{"compound": "B2GaP2Sb", "space_group": "No. 156", "system": "(11-20) face, 3.6-Å-thick slab", "method": "PBEsol", "calculated smallest direct gap [eV]": 1.345}
{"compound": "molybdenum(IV) telluride (MoTe2)", "space_group": "No. 187", "system": "isolated sheet, 1-layer-thick film", "experiment": "bulk MoTe2 (P63/mmc): smallest direct gap = 1.03 eV (room-temperature photoluminescence)", "method": "HSE12", "calculated smallest direct gap [eV]": 1.627, "hole mass (harmonic mean over directions) [m_e]": 0.530}
{"compound": "InSe3Y", "space_group": "No. 11", "system": "(010) face, 6.2-Å-thick slab", "method": "GW (G0W0 from PBE)", "calculated smallest direct gap [eV]": 3.292}
{"compound": "antifluorite Li2S", "space_group": "Fm-3m", "system": "(110) surface, 12.0 Å film", "method": "HSE06@PBE", "calculated smallest direct gap [eV]": 4.511}
{"compound": "Se2Te", "space_group": "No. 5", "system": "isolated sheet, 2-layer-thick film", "method": "GW (G0W0 from r²SCAN)", "calculated smallest direct gap [eV]": 2.890}
{"compound": "CaNb2O6", "space_group": "C2/m", "method": "HSE06", "calculated smallest direct gap [eV]": 5.368, "hole mass (harmonic mean over directions) [m_e]": 1.372}
{"compound": "Br3CaIn", "system": "slab cut parallel to the (010) plane, approximately 14 Å thick, with Li on the outermost In sites", "method": "HISS+SOC", "calculated smallest direct gap [eV]": 4.335}
{"compound": "Hf3S2Se2Te2", "space_group": "No. 5", "system": "isolated sheet, 2-layer-thick film", "method": "HSE12s", "calculated smallest direct gap [eV]": 1.607}
{"compound": "Cu2HfS3", "space_group": "No. 11", "system": "(100) face, 18.1-Å-thick slab", "method": "PBEsol", "calculated smallest direct gap [eV]": 0.413}
{"compound": "As2BaMgSr", "space_group": "No. 36", "system": "(100) face, 4.5-Å-thick slab", "method": "HSE06", "calculated smallest direct gap [eV]": 1.456}
{"compound": "ordered Ga0.4Al0.6P0.2As0.8", "space_group": "No. 160", "system": "(11-20) face, 4.0-Å-thick slab", "method": "HSE06", "calculated smallest direct gap [eV]": 2.744}
{"compound": "cesium hexafluoroiodate(V) (CsIF6)", "space_group": "No. 148", "system": "(11-20) face, 4.1-Å-thick slab", "method": "AM05", "calculated smallest direct gap [eV]": 3.845}
{"compound": "CuK2NbSe4", "space_group": "No. 70", "method": "HSE06", "calculated smallest direct gap [eV]": 2.716}
{"compound": "ordered Hf0.5Zr0.5SSe", "space_group": "No. 12", "system": "isolated sheet, 3-layer-thick film", "method": "HSE03", "calculated smallest direct gap [eV]": 1.312, "hole mass (harmonic mean over directions) [m_e]": 0.229}
{"compound": "ordered Cd0.8Zn0.2S", "system": "slab cut parallel to the (010) plane, roughly 10 Å in thickness, a {110} face of the cubic parent, outermost sulfur substituted with selenium", "method": "HSE06", "calculated smallest direct gap [eV]": 2.369}
{"compound": "scandium(III) bromide (ScBr3)", "space_group": "No. 148", "system": "isolated sheet, 1-layer-thick film", "experiment": "bulk ScBr3 (R-3): optical gap = 3.5 eV (p to d band edge, approximate, optical absorption)", "method": "HSE06+D3", "calculated smallest direct gap [eV]": 4.532}
{"compound": "CaO6Ru2", "space_group": "No. 162", "system": "(11-20) face, 10.4-Å-thick slab", "method": "HSE06", "calculated smallest direct gap [eV]": 0.531}
{"compound": "BeSb2Sn", "system": "slab cut parallel to the (110) plane, ~11 Å thick, indexed on the ordered crystal's axes", "method": "HSE06", "calculated smallest direct gap [eV]": 0.672}
{"compound": "HgP2", "space_group": "No. 96", "method": "PBEsol", "calculated smallest direct gap [eV]": 1.167}
{"compound": "F6GaY", "space_group": "No. 225", "system": "(001) face, 12.2-Å-thick slab", "method": "HSE06", "calculated smallest direct gap [eV]": 7.313}
{"compound": "CaSnO3", "space_group": "Cmcm", "system": "(110) surface, 6.0 Å film", "method": "r²SCAN", "calculated smallest direct gap [eV]": 2.360}
{"compound": "aluminum(III) oxide (Al2O3)", "space_group": "No. 14", "system": "(010) face, 6.0-Å-thick slab", "experiment": "bulk Al2O3 (α, R-3c): band gap = 8.8 eV (300 K)", "method": "PBEsol", "calculated smallest direct gap [eV]": 3.657}
{"compound": "ordered In0.8Ga0.2P0.2As0.8", "space_group": "No. 8", "system": "(010) face, 4.2-Å-thick slab", "method": "PBEsol", "calculated smallest direct gap [eV]": 1.668}
{"compound": "ordered Hg0.75Zn0.25S", "space_group": "No. 8", "system": "(010) face, 10.1-Å-thick slab", "method": "HSE06", "calculated smallest direct gap [eV]": 1.709}
{"compound": "ordered ZnS0.2Se0.4Te0.4", "space_group": "No. 8", "system": "(010) face, 8.2-Å-thick slab", "method": "HSE06", "calculated smallest direct gap [eV]": 2.813}
{"compound": "RbKCl2", "space_group": "Fm-3m", "system": "(110) surface, 8.1 Å film", "method": "HSE06", "calculated smallest direct gap [eV]": 5.325}
{"compound": "ordered Cd0.6Hg0.4Se0.2Te0.8", "space_group": "No. 44", "system": "(100) face, 4.6-Å-thick slab", "method": "PBEsol", "calculated smallest direct gap [eV]": 1.466}
{"compound": "ordered Mg0.8Zn0.2Se", "space_group": "No. 160", "system": "(11-20) face, 4.1-Å-thick slab", "method": "N12-SX", "calculated smallest direct gap [eV]": 3.849}
{"compound": "BrN3Pb", "space_group": "No. 62", "system": "(010) face, 4.2-Å-thick slab", "method": "r²SCAN", "calculated smallest direct gap [eV]": 3.350}
{"compound": "ClF2NaSn", "space_group": "No. 11", "system": "(010) face, 9.9-Å-thick slab", "method": "HSE06", "calculated smallest direct gap [eV]": 4.842}
{"compound": "Al2B2P3Sb", "space_group": "No. 160", "method": "LDA", "calculated smallest direct gap [eV]": 0.812}
{"compound": "Sn4Ge4Se5Te3", "space_group": "Pm", "system": "sheet, 1 layer", "method": "LDA", "remark": "doubtful: the cells may differ in a second way, such as a distortion that only some of them made, so their differences needn't come from the stated change", "calculated smallest direct gap [eV]": 0.606}